Calculated properties

| compound | space group | system | functional | remark | result | experimental value |
|---|---|---|---|---|---|---|
| HP3-SiS₂ | - | under biaxial strain of -1.6% in the (001) plane | PET-OMat-S (machine-learned potential) | - | ΔE vs. the undeformed cell 0.835 meV per atom; ⟨σ∥⟩ (tension positive) -0.365 GPa | - |
| HfRuAl₂ | F-43m, #216 | - | r2SCAN | - | polycrystalline Poisson's ratio ν (Hill average) 0.386 | - |
| Ru₂C | Pnnm, #58 | - | PBEsol | - | DOS near EF (about ±0.2 eV) 1.020 states/eV per atom | - |
| B₅N₃PAs | Imm2, #44 | - | r2SCAN | without LO-TO splitting | highest Γ-point phonon frequency 1038 cm-1 | - |
| TaV₅ | Cmmm, #65 | - | PBEsol | - | bulk elastic modulus 196 GPa | - |
| Ca₃Zn₂P₄ | C2/m, #12 | - | r2SCAN+D3(BJ)-ATM | - | atomic volume 20.0 Å^3/atom | - |
| Li₂AgBiS₄ | I-42m, #121 | - | optB88-vdW | doubtful | conduction-band effective mass 0.34 mₑ | - |
| CsAuZnTe₂ | Cmme, #67 | - | r2SCAN+D3(BJ)-ATM | - | highest Γ-point phonon frequency of the simulation cell 192.3 cm-1 | - |
| Au2Al2Se3Te | C2 | at 6 GPa | r2SCAN+D3(BJ) | - | computed Eg 1.49 eV | - |
| Ti₆Ga₂C | P4/mmm, #123 | - | LDA | doubtful: it includes the strain energy of another functional's geometry | E_f -0.51 eV per atom | - |
| Sr₃Al₂As₄ | C2/c, #15 | under biaxial strain of +1.5% in the (100) plane | PBEsol | - | computed Eg 1.13 eV | - |
| Ag₂TlPBr₆ | R-3, #148 | - | r2SCAN | - | E_f -0.57 eV per atom | - |
| GaNbO₄ | F-43m, #216 | - | WC | - | lowest ω_opt(Γ) (< 0 if imaginary) -33.94 cm-1 | - |
| CaAl4As4Se | R3m | - | r2SCAN | - | atomic volume 24.8 Å^3/atom | - |
| Ba₂CaB₂Se₄O₂ | P-1, #2 | - | SevenNet-0+D3(BJ) (machine-learned potential) | - | atomic volume 22.7 Å^3/atom | - |
| K₂RhO₂F | P-3m1, #164 | - | LDA | - | conduction-band effective mass 3.52 mₑ | - |
| RbAg₂YCl₆ | R-3, #148 | in the KAg₂YCl₆ lattice | PBEsol | without LO-TO splitting | highest Γ-point phonon frequency 257 cm-1 | - |
| chalcopyrite ZnSnAs2 | I-42d | -0.8% uniaxial strain along [001] | PBEsol | without LO-TO splitting | highest Γ-point phonon frequency 239 cm-1 | - |
| Cs₂YLuS₄ | P-3m1, #164 | - | PBEsol | without LO-TO splitting | highest Γ-point phonon frequency 299 cm-1 | - |
| wurtzite AlN | P6₃mc, #186 | uniaxial strain ε = +1% along [0001] | revTPSS | - | atomic volume 10.6 Å^3/atom | unstrained AlN (P63mc): volume = 10.43 Å³/atom (diffraction) |
| Y₂Ru₃Ni | R-3m, #166 | in the Sc₂Ru₃Ni lattice | LDA | - | DOS near EF (about ±0.2 eV) 0.596 states/eV per atom | - |
| GeGaSbSe | P3m1 | - | SevenNet-0+D3(BJ) (machine-learned potential) | - | E_f -0.25 eV per atom | - |
| BaCu₂S₂ | I4₁/amd, #141 | - | PET-OMAD-S (machine-learned potential) | - | atomic volume 24.1 Å^3/atom | BaCu2S2 (Pnma): volume = 19.51 Å³/atom (diffraction) |
| ilmenite-type MgGeO3 | R-3 | -1% uniaxial strain along [0001] | CHGNet 0.3.0+D3(BJ) (machine-learned potential) | - | atomic volume 9.8 Å^3/atom | unstrained MgGeO3 (R-3): volume = 9.67 Å³/atom (diffraction) |